Calculated properties

With Stillinger-Weber (force field), we obtain for ZnHgCd4Te6 (P3m1) (+2% uniaxial strain along [0001]) an energy relative to the unstrained cell of 2.297 meV/atom and a uniaxial stress, positive in tension of 1.129 GPa.
Calculations on Mn3Ta5 (P4/mmm) with DFT (r2SCAN) yield a lattice constant a of 3.081 Å, a lattice constant c of 12.80 Å, a density of 14.61 g/cm³, a mean distance to the nearest neighbour of 2.650 Å, a shortest distance from Ta to its first shell of neighbours of 2.648 Å and a longest distance from Ta to its first shell of neighbours of 3.375 Å.
Calculations on Na2CrO4 (R-3) (+0.5% biaxial strain in the (0001) plane) with DFT (r2SCAN) yield a volume of 15.0 Å³/atom. Experimentally, unstrained Na2CrO4 (Cmcm) has a volume of 13.84 Å³/atom (diffraction).
With vdW-DF, we obtain for CuAs2O6 (P-1) (-2.4% uniaxial strain along [010]) a largest spin moment on one atom of 0.559 μB.
With DFT (r2SCAN), we obtain for Ga3AgCa (I4mm) (on the lattice of BaAgGa3) a density of states within about 0.2 eV of the Fermi level of 0.361 states/eV per atom.
With HSE06+D3, we obtain for C16H11BrO (P2_1/c) (at 0.5 GPa) a longest distance from O to its first shell of neighbours of 1.214 Å and a change in volume of -4.266 %.
With hybrid DFT (HSE06), we obtain for TaCs3S4 (I-42m) a volume of 45.6 Å³/atom. In experiments on TaCs3S4 (Pnma), the volume is 35.46 Å³/atom (153 K, diffraction).
Calculations on SnTi3 (Pm-3m) (+2.25% shear strain between [110] and [001]) with AM05 yield a density of states within about 0.2 eV of the Fermi level of 1.496 states/eV per atom, an energy relative to the unstrained cell of 2.594 meV/atom and a shear stress of 2.120 GPa.
With DFT (PBEsol), we obtain for Ag2U (Cmcm) a density of states within about 0.2 eV of the Fermi level of 2.507 states/eV per atom, a spin polarisation near the Fermi level of 70.94 % and a largest spin moment on one atom of 2.498 μB.
With DFT (r2SCAN), we obtain for Li2CaPbCl6 (R3) (remark: doubtful) a hole mass (harmonic mean over directions) of 2.691 m_e.
Calculations on CS14 (R-3m) (at 8 GPa) with HSE06+D3 yield a calculated band gap of 3.09 eV.
With r²SCAN+D3(BJ), we obtain for C10H6Cl2N2S2 (P-1) (at 4 GPa) a volume of 10.4 Å³/atom. In the lab, C10H6Cl2N2S2 (P-1) at ambient pressure shows a volume of 12.72 Å³/atom (153 K, diffraction).